Q: What does HSEsol give for a (110)-oriented surface of Ra₂LaOsO₆ (space group Fm-3m, No. 225) (6.1 Å thick layer) (remark: not the ground state)?
A: The maximum spin magnetic moment on a single atom is 1.444 μB.

Q: What does DSH give for TeOSe (space group P2₁/m, No. 11)?
A: The calculated max. energy gap near EF is 1.981 eV and the calculated ε(lowest unoccupied) − ε(highest occupied) is 1.981 eV.

Task: estimate the r2SCAN+rVV10 result for a sheet of HfTaS₂Se₂ (space group P2/m, No. 10) (1L) (remark: doubtful).
Answer: workfunction 5.1 eV

Task: estimate the DFT-r2SCAN result for a neutral tantalum-on-nickel antisite defect in TaRhNi₄ (space group F-43m, No. 216) (supercell size: 24 atoms).
Answer: mean density of states in a window of roughly ±0.4 eV centred on EF 0.852 states/eV per atom

Task: estimate the MACE-MPA-0 (machine-learned potential) result for a (101)-oriented surface of La₂Sc₄Ge₃O₂ (space group I4/mmm, No. 139) (4.2 Å thick layer).
Answer: E_surf 1.0 J/m2

Q: What does DFT-HSE06 give for β-TaNO (space group P2₁/c, No. 14)?
A: The calculated max. energy gap near EF is 3.164 eV and the calculated ε(lowest unoccupied) − ε(highest occupied) is 3.164 eV.
When it is measured, the band gap is 2.5 eV.

Q: What does AM05 give for a (001) film of LaAuIn (about 12 Å thick (on the ordered crystal's own axes))?
A: The mean density of states in a window of roughly ±0.2 eV centred on EF is 0.754 states/eV per atom.

Q: What does DFT-r2SCAN give for Sr₅N₂Se₂ (space group C2/m, No. 12)?
A: The E_form is -1.4 eV/atom.

Task: estimate the DFT-PBEsol result for a neutral selenium vacancy in Cd₆SSe₂Te₃ (space group C222, No. 21) (24-atom supercell, elemental reference states).
Answer: formation energy 2.6 eV

Q: What does OFR2 give for a neutral strontium vacancy in SrZn₂AlSi (space group I4mm, No. 107) (supercell size: 25 atoms)?
A: The mean density of states in a window of roughly ±0.4 eV centred on EF is 0.295 states/eV per atom.

Task: estimate the DFT-PBEsol result for Ba₂Fe₂OSe₂F₂ (space group I4/mmm, No. 139).
Answer: V/N 18 A^3/atom
In the lab, it shows a volume of 19.08 Å³/atom (293 K, diffraction).

Task: estimate the optB88-vdW result for a lead-for-calcium substitution (13-fold site) in Ca₄In₂O (space group I4₁/amd, No. 141) (1 out of 16) (remark: doubtful: it includes the strain energy of another functional's geometry).
Answer: ΔE_sub 1.1 eV